DFT results

When anatase-type zirconia is calculated with AM05, the computed direct gap Eg,dir is 4.050 eV. As measured, ZrO2 (monoclinic, P21/c) has a smallest direct gap of 5.3 eV (electron energy loss spectroscopy).